Calculated properties

PbRu<sub>2</sub>SnO<sub>6</sub> [P4/mmm]
functional: LDA
remark: doubtful
cell volume per atom: 11.7 Å3/atom

Sb<sub>3</sub>AsSe<sub>3</sub> [R3m], +1.2% uniaxial deformation along [1-100]
functional: PBE+D3(BJ)
remark: doubtful
electron band mass: 0.94 mₑ

Ga<sub>5</sub>BN<sub>4</sub>P<sub>2</sub> [P3m1]
functional: optB88-vdW
density of states N(E) averaged over approximately E<sub>F</sub> ± 0.4 eV: 0.051 states/eV per atom

tetragonal Ru<sub>2</sub>Si<sub>3</sub>, +0.75% biaxial strain parallel to (001)
functional: HSE06@PBE
calculated bandgap energy: 0.74 eV
lab value: unstrained Ru2Si3 (tetragonal, P-4c2): band gap 0.44 eV (high-temperature phase, above 1200 K, high-temperature resistivity)

PbCd<sub>3</sub>Se<sub>2</sub>Te<sub>2</sub> [Pm], -2.4% biaxial strain parallel to (010), zero out-of-plane strain
functional: SevenNet-l3i5 (machine-learned potential)
E<sub>strained</sub> − E<sub>unstrained</sub>: 8.701 meV atom⁻¹
average in-plane stress (tensile positive): -1.554 GPa

tetragonal PbTiO<sub>3</sub> [P4mm], -1.5% biaxial strain parallel to (001)
functional: PBEsol
E<sub>strained</sub> − E<sub>unstrained</sub>: 1.334 meV atom⁻¹
average in-plane stress (tensile positive): -1.330 GPa

Ir2Cu3Al3 [P-6m2]
functional: MACE-MPA-0 (machine-learned potential)
cell volume per atom: 14.8 Å3/atom

PbTi2SnO6 [P4mm], -1.5% biaxial strain in the (110) plane
functional: HSEsol
calculated minimum direct energy gap: 2.859 eV

ordered CuS<sub>0.5</sub>Se<sub>0.5</sub> [R-3m]
functional: PBEsol
E<sub>f</sub>: -0.12 eV/atom

RuPt<sub>2</sub>NiSi<sub>4</sub> [Pm]
functional: MACE-MPA-0 (machine-learned potential)
polycrystalline shear modulus in the Voigt-Reuss-Hill approximation: 77.50 GPa
E<sub>VRH</sub>: 203.3 GPa

Mg2Cd2S3Se [P3m1]
functional: PBE
orientationally averaged effective hole mass (harmonic average): 0.443 mₑ

ordered Ga<sub>0.5</sub>In<sub>0.5</sub>P<sub>0.5</sub>Sb<sub>0.5</sub> [C2/m]
functional: LDA
cell volume per atom: 21.0 Å3/atom

V3B4 [Immm], -1.6% biaxial strain in the (001) plane
functional: PBEsol
cell volume per atom: 8.2 Å3/atom
lab value: unstrained V3B4 (Immm): volume 8.52 Å³/atom (diffraction)

Al4Se3S [P3m1], +1% uniaxial strain along [11-20]
functional: PBE+D3(BJ)
remark: without LO-TO splitting
highest Γ-point phonon frequency: 469 cm^-1

InGa<sub>2</sub>N<sub>3</sub> [P3m1]
functional: PET-OMat-S (machine-learned potential)
cell volume per atom: 13.2 Å3/atom

rhombohedral BiAlO<sub>3</sub> [R3c], -1.5% biaxial strain parallel to (0001)
functional: r2SCAN
orientationally averaged effective hole mass (harmonic average): 1.884 mₑ
E<sub>strained</sub> − E<sub>unstrained</sub>: 7.156 meV atom⁻¹
average in-plane stress (tensile positive): -6.689 GPa

YAlN<sub>2</sub> [P3m1]
functional: PBEsol
calculated minimum direct energy gap: 2.427 eV

CoCuAl<sub>2</sub> [P4/mmm]
functional: PBEsol
cell volume per atom: 12.1 Å3/atom

ordered W<sub>0.5</sub>Mo<sub>0.5</sub>SSe [Cm], -0.75% biaxial strain parallel to (100)
functional: PET-OMAD-S+D3(BJ) (machine-learned potential)
E<sub>strained</sub> − E<sub>unstrained</sub>: 1.678 meV atom⁻¹
average in-plane stress (tensile positive): -2.090 GPa

SnNCl [P3m1], -1% uniaxial deformation along [1-100]
functional: PBE+D3
E<sub>strained</sub> − E<sub>unstrained</sub>: 0.763 meV atom⁻¹
longitudinal stress in uniaxial tension (+) or compression (−): -1.212 GPa

ZrTi<sub>6</sub>N<sub>7</sub> [C2/m], +1.5% biaxial strain parallel to (001)
functional: SevenNet-l3i5 (machine-learned potential)
E<sub>strained</sub> − E<sub>unstrained</sub>: 6.872 meV atom⁻¹
average in-plane stress (tensile positive): 7.266 GPa

cubic perovskite PbSnO<sub>3</sub> [Pm-3m], under an applied pressure of 5 GPa
functional: LDA
cell volume per atom: 12.8 Å3/atom
lab value: PbSnO3 (Fd-3m) at ambient pressure: volume 15.39 Å³/atom (diffraction)

InGaPAs [I212121], -1.5% uniaxial strain along [010], other dimensions held
functional: PBE
remark: doubtful: the gap is so narrow that the bands may be inverted
orientationally averaged effective hole mass (harmonic average): 0.060 mₑ

Na<sub>6</sub>Cr<sub>7</sub>O<sub>14</sub> [R-3]
functional: PBE+U
cell volume per atom: 11.1 Å3/atom